First-principles data

According to r2SCAN+rVV10, S3SeSn2 in P21/m, No. 11 has a computed bandgap energy of 1.10 eV.
At the PBE0@PBE level, MgO4Zn3 in Pm, No. 6 (under biaxial strain of +1.5% in the (010) plane) shows a computed bandgap energy of 3.59 eV. As measured, MgO4Zn3 (alloy, P63mc) has a band gap of 3.83 eV (film, optical absorption).
At the PBEsol+SOC level, Ag in Fm-3m shows a computed bandgap energy of 0.00 eV. Experiment gives it a band gap of 0 eV (a metal, no gap).
At the HSE06@PBE level, Mg5O6Zn in P31m, No. 157 (under 15 GPa pressure) shows a computed bandgap energy of 4.45 eV.
According to GGA-PBE, Al2C2TaZr3 in P3m1, No. 156 (+0.75% uniaxial deformation along [0001]) has a computed bandgap energy of 0.00 eV.
At the HSE06 level, O2Ti in P63/mmc, No. 194 shows a computed bandgap energy of 4.88 eV. As measured, O2Ti (anatase, I41/amd) has a band gap of 3.2 eV (bulk value).
According to LDA, a sheet of CdO (+1.2% biaxial strain in its plane) has a computed bandgap energy of 0.00 eV.
At the PBEsol0 level, Cd3HgSeTe3 in R3m, No. 160 shows a computed bandgap energy of 1.33 eV.
According to GGA-PBE, GaP in P63/mmc, No. 194 has a computed bandgap energy of 0.00 eV. Measurements on GaP (F-43m) find a band gap of 2.26 eV (approximate).
According to HSE06@PBE, GeN2Zn in P21/c, No. 14 (uniaxially strained by +2% along [100], zero transverse strain) has a computed bandgap energy of 2.66 eV. When unstrained GeN2Zn (orthorhombic, Pna21) is measured, the band gap is 3.3 eV (direct).
At the PBE0 level, HfO6Pb2Ti in Pmm2, No. 25 shows a computed bandgap energy of 4.31 eV.
According to GW (G₀W₀@PBE), Mg2CdZnO4 in Pm (+1.6% biaxial strain in the (001) plane) has a computed bandgap energy of 2.41 eV.
According to GGA-PBEsol, AgSi3 in P-6m2, No. 187 has a computed bandgap energy of 0.00 eV.
According to GGA-PBEsol, NbO8TiV2 in Cmm2, No. 35 (-2% uniaxial deformation along [001]) has a computed bandgap energy of 0.00 eV.
According to HSE06, Cr2F5 in C2/c has a computed bandgap energy of 2.42 eV.
According to r2SCAN+rVV10, CoNi3GeSi3 in Pm (+2% biaxial strain in the (010) plane) has a computed bandgap energy of 0.00 eV.